wurtzite HgTe [P63mc] (on the lattice of CdTe) was studied in PBE+D3, where its theoretical band gap equals 0.00 eV. When unstrained HgTe (F-43m) is measured, the band gap is 0 eV (a semimetal, at an unstated temperature).

GaAlNP [R3m, rhombohedral] (pressure: 2 GPa) was studied in DFT-PBE, where its change in volume equals -1.911 %.

A two-dimensional structure of WMoS₄ (uniaxial strain ε_xx = -1.5%, x ∥ shortest lattice vector) was studied in hybrid DFT (HSE06), where its theoretical band gap equals 2.30 eV.

Within DFT-PBEsol, Ga₅AlN₆ [Cm, monoclinic] is found to have a shortest distance from Al to its first shell of neighbours of 1.898 Å and a longest distance from Al to its first shell of neighbours of 1.905 Å.

Within rev-vdW-DF2, Ta₃Si₄C₅Ge₂ [Cm, monoclinic] is found to have a density of states within about 0.4 eV of the Fermi level of 0.307 states/eV per atom.

Pb₃C₂Ge [Imm2, orthorhombic] was studied in PBE+D3, where its density of states within about 0.2 eV of the Fermi level equals 0.158 states/eV per atom, its shear modulus (Hill average) equals 31.45 GPa and its Young's modulus (Hill average) equals 79.89 GPa.

Within DFT-PBEsol, Cr2GaAs [P21] is found to have a net moment of 0.27 μB/atom.

Within DFT-PBE, SnSiGe₂O₈ [P1̄, triclinic] (+1% (001) biaxial strain) is found to have a mean electron mass of 0.23 m_e.

PbFeCO₂ [P4/mmm, tetragonal] was studied in vdW-DF-C09, where its energy of formation equals -0.25 eV/atom.

Within DFT-PBEsol, Na₆LiAgS₄ [C2/m, monoclinic] (-2% (010) biaxial strain) is found to have a lattice constant a of 13.76 Å, a lattice constant b of 6.929 Å, a lattice constant c of 6.253 Å, a density of 2.364 g/cm³, a mean distance to the nearest neighbour of 2.527 Å and a shortest distance from Na to its first shell of neighbours of 2.725 Å.

InAlGa₂O₆ [Cm, monoclinic] was studied in DFT (r2SCAN), where its lattice constant a equals 11.38 Å, its density equals 5.613 g/cm³ and its β of the conventional cell equals 108.2 °.

Within PET-OMAD-S (machine-learned potential), K₂SbNbO₆ [P4/mmm, tetragonal] (-1.6% (001) biaxial strain) is found to have an energy relative to the unstrained cell of 8.620 meV/atom and a mean in-plane stress, positive in tension of -7.084 GPa.